First-principles data

CaWO$_4$ (P2/c, no. 13)
functional: r²SCAN
mean atomic volume: 13 Å³/atom
experiment: CaWO4 (I41/a): volume 13.04 Å³/atom (298 K, diffraction)

Ta$_3$Sn (P4/mmm, no. 123)
functional: LDA (VWN)
density of electronic states g(E) within roughly 0.2 eV on either side of the Fermi level: 0.821 states/eV per atom
⟨v$_F$⟩: 3.142 10⁵ m/s